WSi (P-6m2); DFT (PBEsol); mean atomic volume 14.7 A^3/atom
ordered Sc0.75Al0.25N (C2/m); DFT (PBEsol); mean atomic volume 10.5 A^3/atom
HfV2H4 (I41/a), +1% biaxial strain in the (100) plane; DFT (PBE); mean atomic volume 8.3 A^3/atom
CaCuP (P63/mmc); DFT (PBEsol) (remark: doubtful: the cell may not be fully relaxed); mean atomic volume 17.8 A^3/atom
Zn3SSeTe (P3m1), -3% (11-20) biaxial strain; Stillinger-Weber (force field); mean atomic volume 23.1 A^3/atom
fcc Ag; DFT (PBEsol); mean atomic volume 16.6 A^3/atom [experiment: volume = 16.87 Å³/atom (diffraction)]
NbTiSr2O6 (I4/m), +2% axial strain in the [100] direction; DFT (r2SCAN); mean atomic volume 12.7 A^3/atom
MoZrK2O6 (P4/mmm), under an applied pressure of 8 GPa; DFT (PBE); mean atomic volume 13.0 A^3/atom